Computed values

In the lab, unstrained BaSbO3 (breathing-distorted cubic perovskite, Fm-3m) shows a smallest direct gap of 2.54 eV (powder, 300 K, diffuse reflectance spectroscopy). HSE06 hybrid DFT predicts that BaSbO3 in C2/m (on the lattice of BaBiO3) has a calculated smallest direct gap of 2.761 eV.

PBEsol0 gives Pb3Mg2S5 in R-3m, no. 166 a calculated smallest direct gap of 1.798 eV.

Measurements on unstrained MgTe (F-43m) find a band gap of 3.6 eV. vdW-DF-cx gives magnesium telluride in F-43m, no. 216 ((001) plane strained biaxially by +0.8%) a calculated smallest direct gap of 2.396 eV.

HSE06 hybrid DFT gives GaAlSb2O8 in P2, no. 3 ((001) plane strained biaxially by +1%) a calculated smallest direct gap of 3.616 eV.